Computed values

Sr7Ta2O12 [R32]
functional: r2SCAN
formation enthalpy: -3.2 eV per atom

Mg3N6Te2 [C2/m]
functional: r2SCAN+rVV10
V/N: 11 A^3/atom

AgMn2Pt [P4/mmm]
functional: r2SCAN
magnetization M: 0.0 μB per atom

Hf4Pd7Zn4 [P-43m], compare: mixture
functional: PBEsol against the same mixture relaxed again
PBEsol decomposition energy ΔE_decomp (compound minus competing-phase mixture): 92 meV/atom

CuMn3O7 [P-1]
functional: r2SCAN+U
modulus of rigidity: 52 GPa
Young's modulus: 135 GPa

AlGdS24Sc22Te12 [Pmm2]
functional: r2SCAN+rVV10
remark: the magnetic order is undecided
magnetization M: 0.1 μB per atom

Co20Se42Ta [R-3], scheme: MBD-FI, parts: layers
functional: HSE06 without dispersion (on r2SCAN+rVV10's structures)
E_exf (HSE06, no dispersion): 4.8 meV/Å²

GeLiMg7O32V15 [R3]
functional: r2SCAN+U
V/N: 11 A^3/atom

IrRu3Te8 [R-3]
functional: r2SCAN
calculated band gap E_g: 0.0 eV

ordered In0.25Ga0.75Te [R3m], (11-20)-oriented surface
functional: r2SCAN+rVV10
surface formation energy: 0.7 J m-2

Nb5S4 [I4/m]
functional: r2SCAN
bulk modulus B_0: 143 GPa

Au15Cu2In2Nb [C2/m], (110)-oriented surface
functional: r2SCAN
surface formation energy: 0.9 J m-2

Bi3Br7S [P3m1], (11-20)-oriented surface
functional: r2SCAN+D4
surface formation energy: 0.3 J m-2

K2Sr8Te9 [R-3m]
functional: vdW-DF-cx
crystal density: 4.60 g cm⁻³
E_compound − E_competing phases: 46 meV/atom

La2Pd3O9 [I23], N on O's site
functional: the study of a defect (r2SCAN, against HSE06's band edges)
defect formation energy (DFE) with E_F at the center of the band gap, under defect-favoring growth conditions: 3.76 eV

C-type Dy2O3
functional: a search for hops corrected in HSE06 (with a learned potential, which alone relaxed some or all structures)
HSE06-calculated migration energy E_m for 3D diffusion of H_i: 0.68 eV

BP [P63mc]
functional: r2SCAN
V/N: 12 A^3/atom
experiment: BP (F-43m): volume = 11.68 Å³/atom (diffraction)

Zr4Ge4Si [Pmmn]
functional: r2SCAN
magnetization M: 0.0 μB per atom

O6Ra3Te [P-1]
functional: HSE06
calculated min. direct gap: 4.53 eV
crystal density: 8.46 g cm⁻³
E_compound − E_competing phases: -142 meV/atom

CaGeIr2Si2Y2 [Cmcm], compare: mixture
functional: BEEF-vdW
DFT formation energy E_form (BEEF-vdW): -0.909 eV per atom
formation energy uncertainty from the BEEF-vdW ensemble: 0.088 eV per atom
uncertainty in the energy above the competing-phase mixture: 24 meV/atom
fraction of the ensemble in which it is lower in energy than the mixture of competing phases: 5 %

GaRbS5Zn3 [C2], P-for-S substitution
functional: r2SCAN, against HSE06's band edges
depth of the defect's deepest level from the nearer band edge: 1.33 eV
acceptor ionization energy: 1.33 eV
classical barrier for nonradiative carrier capture: 1.51 eV

AgNa3S2Se6Y4 [R-3m]
functional: evGW0 from r2SCAN
lowest direct quasiparticle bandgap at the evGW₀ level: 3.78 eV

La2GeO4S [Pbcm]
functional: HSE06
magnetization M: 0.0 μB per atom

MgO3V [P-1]
functional: r2SCAN
formation enthalpy: -2.8 eV per atom